We ran r²SCAN on Sm3Ir in Pnma and found that its E_form is -0.56 eV atom⁻¹.

When orthorhombic Gd3Pd5 in Cmcm, orthorhombic is calculated with r²SCAN, the E_form is -0.87 eV atom⁻¹.

We ran r²SCAN on trigonal CaY2NS2 in P-3m1, trigonal and found that its E_form is -2.18 eV atom⁻¹.

We ran r²SCAN on orthorhombic K2NiP2 in Cmcm, orthorhombic and found that its E_form is -0.58 eV atom⁻¹.

When tetragonal InSb2Se in P4/mmm, tetragonal is calculated with PBEsol, the E_form is -0.17 eV atom⁻¹.

When tetragonal ScTaGe in I4/mmm, tetragonal is calculated with r2SCAN+rVV10, the E_form is -0.66 eV atom⁻¹.

We ran r2SCAN+rVV10 on Ba2ScSbO6 in Fm-3m and found that its E_form is -3.04 eV atom⁻¹.

When monoclinic InP3O9 in Cc, monoclinic is calculated with r2SCAN+rVV10, the E_form is -2.30 eV atom⁻¹.

When orthorhombic Y2AuTe in Cmcm, orthorhombic is calculated with r2SCAN+rVV10, the E_form is -1.25 eV atom⁻¹.

We ran r²SCAN on KTbPdO3 in C2/m and found that its E_form is -2.23 eV atom⁻¹.

When scheelite-type YAsO4 in I41/a is calculated with r²SCAN, the E_form is -2.61 eV atom⁻¹.

When monoclinic Tl2Hg3Te4 in C2/c, monoclinic is calculated with r2SCAN+rVV10, the E_form is -0.24 eV atom⁻¹.

Experimentally, ZrS3 (P21/m) has a formation enthalpy of -619.8 kJ/mol (powder, assessed value from Chemical Thermodynamics of Zirconium). When monoclinic ZrS3 in P21/m, monoclinic is calculated with r2SCAN+rVV10, the E_form is -1.44 eV atom⁻¹.

We ran r2SCAN+U+rVV10 on monoclinic Ba2VO4 in P21/c, monoclinic and found that its E_form is -2.96 eV atom⁻¹.

When Ta3Cr8Al in P3m1 is calculated with revTPSS, the E_form is -0.07 eV atom⁻¹.

When hexagonal MgNi6Ga6 in P6/mmm, hexagonal is calculated with r²SCAN, the E_form is -0.36 eV atom⁻¹.

We ran HSE06+D3 on In(TeO3)F in P21/c and found that its E_form is -1.60 eV atom⁻¹.

When dittmarite-type KMnPO4·H2O is calculated with r2SCAN+U+rVV10, the E_form is -2.07 eV atom⁻¹.

We ran r2SCAN+rVV10 on Sc3Zn3N in Fd-3m and found that its E_form is -0.94 eV atom⁻¹.

When monoclinic PbGe3S4 in Pm, monoclinic is calculated with r2SCAN+rVV10, the E_form is -0.36 eV atom⁻¹.

When orthorhombic Ac2RuO6 in P212121, orthorhombic is calculated with r²SCAN, the E_form is -2.53 eV atom⁻¹.

When Sc4O4Te3 in Amm2 is calculated with r2SCAN+rVV10, the E_form is -2.63 eV atom⁻¹.

When cubic Na6O(SO4)2 in Fm-3m, cubic is calculated with r2SCAN+rVV10, the E_form is -1.91 eV atom⁻¹.

We ran HSE06 on Ca2Hf3O8 in C2/m and found that its E_form is -3.46 eV atom⁻¹.

When Pd2Sn3 in P63/mmc is calculated with r²SCAN, the E_form is -0.40 eV atom⁻¹.

As measured, TiO2 (TiO2 type) has a formation enthalpy of -945 kJ/mol, or -3.26 eV/atom. We ran r²SCAN on ramsdellite-type TiO2 (no spin) and found that its E_form is -3.27 eV atom⁻¹.

We ran HSE06+D3 on orthorhombic AgCdInS3 in C2221, orthorhombic and found that its E_form is -0.60 eV atom⁻¹.

We ran r²SCAN on orthorhombic K2ZnTiO4 in Pca21, orthorhombic and found that its E_form is -2.39 eV atom⁻¹.

When orthorhombic La3BeSi3 in Imm2, orthorhombic is calculated with r²SCAN, the E_form is -0.71 eV atom⁻¹.

We ran r²SCAN on hexagonal CuAuGa2O4 in P-6m2, hexagonal and found that its E_form is -1.42 eV atom⁻¹.

We ran r²SCAN on orthorhombic PbSc2S4 in Pnma, orthorhombic and found that its E_form is -1.77 eV atom⁻¹.

When monoclinic Li6Nb2O7 in C2/c, monoclinic is calculated with HSE06, the E_form is -2.34 eV atom⁻¹.